Calculated properties

PET-OMat-S (machine-learned potential) predicts that Mg2Cd2Se3Te in Cm (+1.2% biaxial strain in the (001) plane) has an average volume per atom of 30 Å³/atom.
r²SCAN+rVV10 gives a 2D slab of GeS (using the GeSe cell parameters) an electron affinity (EA) of 3.5 eV.
PBE+D3 gives rhombohedral Al$_{2}$PAs in R3m an electron effective mass of 0.32 m0.
GGA-PBE predicts that epsilon-CoSi has an average volume per atom of 11 Å³/atom.
Experiment gives ZnS (F-43m) a volume of 19.78 Å³/atom (diffraction). r²SCAN gives zinc-blende ZnS in F$\bar{4}$3m an average volume per atom of 20 Å³/atom.
GGA-PBE predicts that CuPt-ordered Ga$_{2}$PAs (remark: without LO-TO splitting) has a highest optical phonon frequency at Γ of 344 1/cm.
GGA-PBEsol predicts that tetragonal HfZrN$_{2}$ in P4/mmm (P = 9 GPa) has an average volume per atom of 11 Å³/atom.
LDA predicts that orthorhombic Sn$_{4}$S$_{3}$Se in Imm2 (uniaxial strain ε = -3% along [100]) has an average volume per atom of 23 Å³/atom.
rVV10 gives WMoS6 in Amm2 (+1.5% biaxial strain in the (001) plane) a longest W–X distance (X = first-shell neighbor) of 2.398 angstrom and a strain perpendicular to the (001) plane of -3.527 %.
GGA-PBEsol gives CaHgOS in P63mc (-1.6% biaxial strain in the (0001) plane) an energy difference ΔE with respect to the unstrained lattice of 3.534 meV/atom and a ⟨σ$_{∥}$⟩ (tension positive) of -1.851 GPa.
SevenNet-0 (machine-learned potential) predicts that orthorhombic GeSi$_{3}$ in Imm2 has an average volume per atom of 21 Å³/atom.
rev-vdW-DF2 gives monoclinic Cu$_{3}$GeO$_{4}$ in Cm a formation enthalpy of -0.7 eV/atom.
LDA gives cubic perovskite CsCaCl3 in Pm-3m (+3% biaxial strain in the (110) plane) a calculated lowest direct bandgap of 5.229 eV.
As measured, BN (hexagonal (layered), P63/mmc) has a smallest direct gap of 6.42 eV (film, 300 K, photocurrent excitation spectroscopy). HSEsol gives wurtzite BN a calculated lowest direct bandgap of 9.901 eV.
PBEsol+U predicts that tetragonal HfZr$_{2}$TiO$_{8}$ in P$\bar{4}$m2 has an average volume per atom of 11 Å³/atom.
GGA-PBE predicts that orthorhombic FeAsI in Pmn2$_{1}$ has a hole eff. mass (directional harmonic avg.) of 0.919 m0.